Calculated properties

PBEsol, Reuss's bound at 300 K gives SrB3C3 clathrate a Reuss bulk modulus at 300 K by PBEsol of 225.9 GPa.
DD-r2SCANH with spin-orbit coupling gives Li8ZrO6 (space group R-3) a calculated band gap of 8.38 eV.
r2SCAN+rVV10 gives Au2(SO4)3 (space group I4_1/a) a density of 3.17 g/cm³ and a cohesive energy of 3.90 eV/atom.
r2SCAN, quasi-harmonic to first order gives LaBN2 (space group R-3m) a mean linear thermal expansion at 300 K by r2SCAN of 5.1 10⁻⁶/K, a mean linear thermal expansion from 300 to 1000 K by r2SCAN of 5.8 10⁻⁶/K and a mean Grüneisen parameter at 300 K by r2SCAN of 0.91.
r2SCAN meta-GGA predicts that ZrTi2H3 (space group R-3m) has a volume of 11.0 Å³ per atom.
r2SCAN, for the best-conducting or the mean polarisation gives Li2Zn3Ga (space group P63/mmc) an energy of the lowest plasmon for the best-conducting or the mean polarisation of 12.39 eV.
PBEsol, from the optical spectrum predicts that ThNTe (space group P4/nmm) (wavelength: 633, thickness: 10) has a plasma energy of the free electrons of 5.71 eV.
r2SCAN meta-GGA gives Sr3GeNb2O10 (space group Cmcm) a volume of 12.9 Å³ per atom.
r2SCAN meta-GGA predicts that CsLaCdTe3 (space group Cmcm) has a formation energy of -1.39 eV per atom.
DD-RSH-CAM with spin-orbit coupling gives Mg9Se8I2 (space group R-3m) a calculated excess of the least direct gap over the band gap by DD-RSH-CAM of 0.93 eV.
linear response in PBEsol gives Pd3AuH (space group Pm-3m) an electron-phonon coupling λ of 0.23.
r2SCAN+rVV10 gives Na7TaAs4 (space group P-43m) a static dielectric constant of 16.5.
vdW-DF-cx gives Tm(OH)2Cl (space group P21/m) a volume of 11.2 Å³ per atom. As measured, Tm(OH)2Cl (P21/m) has a volume of 11.73 Å³/atom (140 K, diffraction).
a learned potential, on a structure that the potential relaxed and DFT didn't predicts that Mo2Ru5BeB2 (space group P4/mbm) has a volume by a learned potential, on a structure that it relaxed and DFT didn't of 11.68 Å³ per atom, a formation energy by a learned potential, on a structure that it relaxed and DFT didn't of -0.298 eV per atom and an energy above rivals by a learned potential, on a structure that it relaxed and DFT didn't of -36 meV per atom.
r2SCAN+U predicts that SrNdCrO4 (space group I4mm) (remark: 4f levels left out) has a calculated least direct gap of 2.86 eV.
r2SCAN meta-GGA predicts that hafnium zirconate (space group I-4m2) has an electronic permittivity of 4.00, a lowest optical vibration at Γ of 131 cm⁻¹, a highest vibration at Γ, with the longitudinal shift of 781 cm⁻¹ and a mean frequency of the polar vibrations of 351 cm⁻¹.
r2SCAN meta-GGA predicts that Li3(N3)Cl2 (space group C2/m) has a formation energy of -1.11 eV per atom.
GGA-PBEsol predicts that CaPbSn (space group Cmcm) has a mean linear thermal expansion at 300 K in the full quasi-harmonic approximation by PBEsol of 26.4 10⁻⁶/K, a share of the other modes' expansion at 300 K that stiffening modes cancel, by PBEsol of 0.0 % and an adiabatic warming under pressure at 300 K by PBEsol of 13.4 K/GPa.
r2SCAN+rVV10 predicts that LiPbCl3 (space group R3c) has a magnetic moment of 0.00 μB per atom.
phonons alone in PBEsol, at 300 K predicts that AgNbS2 (space group P6_3/mmc) has a mean free path of electrons at 300 K of 4.7 nm.
r2SCAN+rVV10 gives Rb2MgGeBr6 (space group P-3m1) a volume of 31.6 Å³ per atom.
r2SCAN+rVV10 gives Pb2SnBrF5 (space group P4mm) a density of 7.40 g/cm³, an energy above competing phases of -1 meV/atom and a cohesive energy of 4.05 eV/atom.
r2SCAN meta-GGA gives RbPaCl6 (space group F-43m) a density of 3.08 g/cm³, an energy above competing phases of 8 meV/atom and a cohesive energy of 4.08 eV/atom.
r2SCAN's bands with HSE06's correction to the gap (with spin-orbit coupling) gives HoCuS2 (space group P3m1) (temperature: 300, carriers: holes, doping: 19) (remark: 4f levels left out) a calculated band gap with spin-orbit coupling of 2.23 eV.
HSE06 with spin-orbit coupling predicts that SrLaIn2As3 (space group P2_1/m) has a band gap by HSE06 with spin-orbit coupling of 0.41 eV, an inversion energy by HSE06 (negative if inverted) of 0.41 eV and a topological band gap by HSE06 of 0.00 eV.
r2SCAN meta-GGA predicts that ScMnFe4 (space group F-43m) has a density of 6.39 g/cm³, a cohesive energy of 4.33 eV/atom and a states at Fermi level of 1.285 per eV per atom.
r2SCAN+rVV10 gives KScS2 (space group R-3m) a static dielectric constant of 12.6.
GGA-PBE predicts that LaB2C4 (space group Cmmm) has a volume of 11.6 Å³ per atom.
r2SCAN meta-GGA gives BaZnGaSn2 (space group I4mm) a magnetic moment of 0.00 μB per atom.
r2SCAN meta-GGA predicts that strontium hydroxide fluoride (space group Pmn2_1) has an electronic permittivity of 2.29, a lowest optical vibration at Γ of 72 cm⁻¹ and a highest vibration at Γ, with the longitudinal shift of 3635 cm⁻¹.
GGA-PBEsol gives Li4Ni5Al9 (space group P-3m1) a resistivity at 300 K of a square wire 8 nm wide of 19.2 μΩ cm.
r2SCAN meta-GGA gives K4Al3Si3O12Cl (space group P-43n) (temperature: 300) a lattice thermal conductivity in its best direction at 300 K by the Boltzmann equation in r2SCAN of 2.33 W/(m K), a mean lattice thermal conductivity with one isotope of each element at 300 K by the Boltzmann equation in r2SCAN of 2.34 W/(m K), a share of the heat-carrying phonons' scattering that is by four-phonon collisions at 300 K by the Boltzmann equation in r2SCAN of 9 % and a free path beyond which half of the heat is carried at 300 K by the Boltzmann equation in r2SCAN of 26.4 nm.